First-principles data

We ran OFR2 on inverse Heusler Fe2CoSi and found that its volume per atom is 10.7 Å3/atom.

When FeB-type YNi is calculated with r2SCAN+D4, the volume per atom is 19.9 Å3/atom. In experiments on it, the volume is 20.34 Å³/atom (diffraction).